With r2SCAN with spin-orbit coupling, we obtain for CuHgSeI in Pmma a VB-edge spin splitting Δv from r2SCAN of 0.000 meV, an αR (VBM, r2SCAN) of 0.00 eV Å, a spin splitting at the bottom of the conduction band with the r2SCAN meta-GGA of 0.000 meV, a r²SCAN conduction-band-edge Rashba constant of 0.00 eV Å and a valley splitting at the valence band maximum (r2SCAN) of 0.000 meV.

With HSE06+D3, we obtain for BeBr4Cs3H in C2/m a formation energy of -1.5 eV atom⁻¹.

Calculations on Sr2CdAs2 in Cmc21 with HSE06 yield a theoretical direct gap Eg^dir of 1.25 eV.

With r²SCAN, we obtain for Na2MnIrO6 in R3 a volume per atom of 12 Å³/atom.

Calculations on Bi2FeGd6 in P-62m with r²SCAN yield a net magnetic moment μ of 5.1 μB per atom.

With r²SCAN, we obtain for Al4CoCuHf in P4/mmm (spin polarization neglected) a shear modulus of 88 GPa and an elastic modulus (E) of 215 GPa.

Calculations on FeSSe in P213 with r²SCAN yield a formation energy of -0.4 eV atom⁻¹.

With r2SCAN+rVV10, we obtain for LuNaTe2 in R-3m a formation energy of -1.5 eV atom⁻¹.

In experiments on Br2Cs2I4Sn (alloy, Fm-3m), the optical gap is 1.4 eV (film, UV-vis-NIR absorption edge). With HSE06, we obtain for Br2Cs2I4Sn in Imm2 a theoretical direct gap Eg^dir of 1.06 eV.

Calculations on SmPd3Tl5 in Amm2 with r²SCAN yield a density of 11.95 g/cm3, a formation energy with respect to competing phases of 95 meV per atom and an electronic density of states at the Fermi level N(EF) of 0.49 per eV per atom.

With r²SCAN, we obtain for Be2(BO3)F in R32 a formation energy of -3.0 eV atom⁻¹.

Calculations on Rb2TiO3 (rubidium metatitanate) in Cmcm (spin polarization neglected) with r2SCAN+U yield a formation energy of -2.6 eV atom⁻¹.

Calculations on CaMn2O6Sr in P-6m2 with r2SCAN+U yield a largest site-resolved magnetic moment of 2.51 Bohr magnetons, a μ_0M_s of 0.00 T and an energy gain of the FM state over the most stable alternative spin configuration of -115.6 meV per magnetic atom.

Calculations on Cr2Fe3Ni9P7 in P-6 with r²SCAN yield a formation energy of -0.5 eV atom⁻¹.

With HSE06, we obtain for BeBr4Li4Te in P3m1 a theoretical direct gap Eg^dir of 3.94 eV.

Calculations on Cu2InTiY in P42/mnm (spin polarization neglected) with r²SCAN yield a density of 6.95 g/cm3, a cohesion energy of 4.05 eV atom⁻¹ and an electronic density of states at the Fermi level N(EF) of 0.45 per eV per atom.

Calculations on F3NaV in R3c with r2SCAN+U yield a density of 3.45 g/cm3 and a formation energy with respect to competing phases of 12 meV per atom.

Calculations on O6Rb3TlY2 in C2/m with HSE06 yield a theoretical direct gap Eg^dir of 3.38 eV.

Calculations on AsCdRb in P4/nmm with PBE yield a net magnetic moment μ of 0.0 μB per atom.

With PBE, we obtain for cubic cesium lead bromide a net magnetic moment μ of 0.0 μB per atom.

When MnO3Sc (hexagonal, LuMnO3 type, P63cm) is measured, the density is 4.48 g/cm³ (X-ray). Calculations on MnO3Sc in R3 with r2SCAN+U yield a density of 4.51 g/cm3.

Calculations on FeCoSi in Pnma with r²SCAN yield a volume per atom of 11 Å³/atom.

When KO3PdSm (C2/m) is measured, the volume is 15.23 Å³/atom (294 K, diffraction). Calculations on KO3PdSm in C2/m with PBE yield a volume per atom of 16 Å³/atom.

With r²SCAN, we obtain for SrWO4 (strontium tungstate) in Cmcm a theoretical band gap of 5.1 eV.

Calculations on CaF6Hf in Fm-3m (compare: unasked) with PBE yield a PBE-optimized volume of 19.81 Å³/atom and a PBE formation energy of -3.871 eV atom⁻¹.

With r2SCAN+rVV10, we obtain for In2Po2Sb in P-3m1 a shear modulus of 12 GPa and an elastic modulus (E) of 30.8 GPa.

Calculations on BaO4Sb2 in C2/c with diffusion Monte Carlo on cohesion (with LDA's fixed nodes, against r2SCAN+rVV10) yield a cohesive energy correction ΔE_coh from diffusion quantum Monte Carlo of -0.19 eV atom⁻¹.

Calculations on NiSc6Si2 in I4/mcm with PBE yield a density of 3.54 g/cm3, a formation energy with respect to competing phases of 111 meV per atom, a cohesion energy of 4.76 eV atom⁻¹ and an electronic density of states at the Fermi level N(EF) of 1.75 per eV per atom.

With r²SCAN, we obtain for Mn4Ni3O12Y in Im-3 a volume per atom of 10 Å³/atom.

With r²SCAN, we obtain for PdP3 (palladium triphosphide) in Im-3 a net magnetic moment μ of 0.0 μB per atom.

With HSE06, we obtain for ordered inverse spinel magnesium orthotitanate a theoretical band gap of 5.3 eV.

Calculations on CuMn2O6Sr in C2/m with PBE yield a theoretical band gap of 0.9 eV.